| Compound | Space group | Theory | Bulk elastic modulus [GPa] | experimental value |
|---|---|---|---|---|
| La3LiSiS7 | P63 | r2SCAN+rVV10 | 68 | - |
| Ga5Zn4CsTe3Se3S6 | P1 | r2SCAN+rVV10 | 42 | - |
| NiRbO2 | C2/m | r2SCAN+U | 38 | - |
| MgAl2O4 | I41/amd | r²SCAN | 192 | MgAl2O4 (Fd-3m): bulk modulus 197.4 GPa (293 K, resonant sphere technique) |
| W3Nb2Ta2As2 | I4/mmm | r²SCAN | 142 | - |
| barium platinate (BaPtO3) | Pnma | r²SCAN | 79 | - |
| ordered Mg0.5Cd0.5S | P4/mmm | r2SCAN+rVV10 | 84 | - |
| Rb4P2S6 | P21/c | r2SCAN+rVV10 | 17 | - |
| Rb2BaSi2Te2O12 | R-3 | r2SCAN+rVV10 | 94 | - |
| Mo6HfCs8O24 | C2/m | r²SCAN | 25 | - |
| defect chalcopyrite In2HgTe4 | I-4 | r2SCAN+rVV10 | 29 | In2HgTe4 (defect stannite, I-42m): bulk modulus 29.9 GPa (single crystal, ultrasonic pulse superposition) |
| ScCoSi | P4/nmm | r²SCAN | 127 | - |
| tantalum nitride (TaN) | Pm | r²SCAN | 343 | TaN (P-6m2): bulk modulus 369 GPa (powder, synchrotron XRD in a diamond anvil cell to 41 GPa) |
| Sc4Pt3Sn | P4/mmm | r²SCAN | 126 | - |
| Ga3Rh16Fe12 | Fm-3m | r²SCAN | 209 | - |
| Ca3SbO | Pm-3m | r2SCAN+rVV10 | 64 | - |
| Y4N2Po3 | C2/m | r²SCAN | 34 | - |
| lutetium(III) selenide (Lu2Se3) | P-1 | r²SCAN | 58 | - |
| ordered Hg0.25Zn3.75Ga0.5Al0.5S4Cl3 | P2 | r2SCAN+rVV10 | 32 | - |
| Zr2In2CdS8 | Imm2 | r²SCAN | 53 | - |
| Mg3Y4Si2 | Amm2 | r²SCAN | 54 | - |
| InPd2Ni2AcLa4 | P2/m | r²SCAN | 59 | - |
| BaHf2N3 | P-3m1 | r²SCAN | 171 | - |
| Na24Cs5 | I-43m | r²SCAN | 5 | - |
| Nb4TiHf2C5 | P-1 | r²SCAN | 212 | - |
| Sn2Ta7NaC6 | P-3m1 | r²SCAN | 175 | - |
| Ga13Co3K2 | Pmma | GGA-PBEsol | 50 | - |
| AlAuY2 | Fm-3m | r²SCAN | 78 | - |
| SnPdBaSe4 | I4/mcm | r²SCAN | 26 | - |
| La3Sb2Se3 | P4/nmm | r²SCAN | 58 | - |
| ThCdK2S4 | P2/m | r²SCAN | 43 | - |
| Ca2RbAsI2 | P-3m1 | r2SCAN+rVV10 | 28 | - |